Computed values

## Mg3PSb in No. 156, external pressure of 6 GPa
PBE0@PBE results
computed bandgap: 1.8 eV

## AlIn2N5Y2 in No. 166, +3% (0001) biaxial strain
PBEsol results
(0001) out-of-plane strain: -1.697 %

## Ga3Al3NAs5 in Pmm2, +0.8% biaxial strain in the (001) plane
MACE-MPA-0 (machine-learned potential) results
V/N: 21 Å3/atom

## B8 FeO, +4.5% [11-20] uniaxial strain
LDA results
density of electronic states g(E) within roughly 0.2 eV on either side of the Fermi level: 0.888 states/eV per atom
mean magnitude of the group velocity on the Fermi surface: 1.863 10⁵ m/s
maximum atom-resolved spin moment: 3.214 μB
experiment: FeO (Fm-3m): ordered moment = 4.03 μB (for Fe, for the composition Fe₀.₉₉O, at 8 K, by neutron diffraction, on a powder)

## HfSnO4 in I41md, at 15 GPa
MACE-MPA-0 (machine-learned potential) results
V/N: 12 Å3/atom

## Ge3Ni3PtSi in No. 6
r²SCAN results
density of electronic states g(E) within roughly 0.2 eV on either side of the Fermi level: 0.317 states/eV per atom

## Li2TaNbO6 in R3, at 4 GPa
WC results
remark: doubtful
CBM effective mass: 1.34 m_e

## AgCd4In2Ir in No. 160
WC results
density of electronic states g(E) within roughly 0.2 eV on either side of the Fermi level: 0.360 states/eV per atom

## Na2Li2OS in R3m
MACE-MPA-0 (machine-learned potential) results
remark: without LO-TO splitting
highest Γ-point phonon frequency: 368 cm-1

## Hf2N3Ru in No. 139
PET-OMat-S (machine-learned potential) results
elastic tensor component C44: 75.03 GPa
Poisson's ratio from the Hill-averaged bulk and shear moduli: 0.296
longitudinal sound speed in the polycrystalline material: 5.696 km/s
transverse sound velocity v_t of the polycrystalline aggregate: 3.067 km/s
θ_D^el: 455.0 K

## C6Si5Ta in No. 156
PET-OMat-S (machine-learned potential) results
remark: without LO-TO splitting
highest Γ-point phonon frequency: 868 cm-1

## AlBN2 in Imm2, +0.8% uniaxial strain along [010]
r2SCAN+D3(BJ) results
d_max from N to its first coordination shell: 1.851 Å

## PtCoSi in F-43m
PBE results
elastic tensor component C44: 55.73 GPa
Poisson's ratio from the Hill-averaged bulk and shear moduli: 0.338
longitudinal sound speed in the polycrystalline material: 5.154 km/s
transverse sound velocity v_t of the polycrystalline aggregate: 2.550 km/s
θ_D^el: 354.1 K

## InS, sheet
LAK results
EA: 4.5 eV

## HgS3Te3Zn5 in No. 156
r²SCAN results
CBM effective mass: 0.13 m_e

## As6Ga5In in No. 156
GFN1-xTB (tight binding) results
remark: without LO-TO splitting
highest Γ-point phonon frequency: 256 cm-1